HSE06 gives BaSrHf2O6 (P4/mmm, #123) a calculated energy gap of 5.21 eV.

PBEsol predicts that monoclinic Al$_{2}$TaNbO$_{8}$ (Cm, No. 8) (+1.2% biaxial strain in the (001) plane) has a strain energy per atom of 4.034 meV atom⁻¹ and an average in-plane stress (σ$_{xx}$ + σ$_{yy}$)/2 (tensile > 0) of 4.466 GPa.

rev-vdW-DF2 gives hcp In (P63/mmc) (remark: without LO-TO splitting) a highest optical phonon frequency at Γ of 120 1/cm.

r2SCAN predicts that Ce2GaSb4As (I4mm) (-2.4% biaxial strain in the (001) plane) has a lattice parameter a of 4.324 angstrom, a cell length c of 20.85 angstrom, a density of 7.768 g/cm^3, a mean nearest-neighbor separation of 3.061 angstrom, a minimum distance from As to its nearest neighbors of 3.059 angstrom and a largest As–ligand distance in the first coordination shell of 3.509 angstrom.

r2SCAN predicts that PtSn4 (Ccce) (-3.6% biaxial strain in the (001) plane) has a volume per atom of 22.8 Å³ per atom. Experimentally, unstrained PtSn4 (Ccce) has a volume of 23.39 Å³/atom (diffraction).

PBEsol predicts that trigonal Cd$_{5}$HgS$_{3}$Se$_{3}$ (P3m1, No. 156) (remark: without LO-TO splitting) has a highest optical phonon frequency at Γ of 286 1/cm.

PBE gives a free-standing 2D crystal of CdNiTiTe$_{4}$ a magnetic moment per atom of 0.03 Bohr magnetons per atom.

LDA predicts that rutile SnO$_{2}$ (P4$_{2}$/mnm, No. 136) has a hole effective mass m$_{h}$* harmonically averaged over directions of 1.351 m_e.

GW (G₀W₀@PBE) gives trigonal Mg$_{3}$S$_{2}$Se (P$\bar{3}$m1, No. 164) (+2% biaxial strain in the (11-20) plane) a calculated lowest direct bandgap of 3.871 eV.

rSCAN predicts that PdCuPtSn (F-43m) has an electronic density of states near the Fermi level (within about 0.2 eV) of 0.387 states/eV per atom and an average band velocity magnitude at E$_{F}$ of 9.081 10⁵ m/s.

PBEsol predicts that KCO2 (Pbam) (+3% shear strain between [010] and [001]) has an electron effective mass m* of 1.43 m_e.

revTPSS gives Sc3Y2AlN6 (Cm) a calculated energy gap of 0.15 eV.

r2SCAN predicts that rhombohedral MgCdPb$_{2}$O$_{6}$ (R3, No. 146) has a hole effective mass m$_{h}$* harmonically averaged over directions of 2.462 m_e.

PBE gives CaPbTi2O5S (Amm2) (at 2.5 GPa) a largest Ti–ligand distance in the first coordination shell of 1.941 angstrom and a volumetric strain of -2.876 %.

PBE predicts that cubic Sc$_{6}$Y$_{2}$CN (Fm$\bar{3}$m, No. 225) has a compression modulus of 75 GPa.

WC predicts that cubic NaS (Pm$\bar{3}$m, No. 221) has an electronic density of states near the Fermi level (within about 0.2 eV) of 0.882 states/eV per atom, an average band velocity magnitude at E$_{F}$ of 5.062 10⁵ m/s and a relative energy vs. the P$\bar{6}$2m polymorph of 304.7 meV atom⁻¹.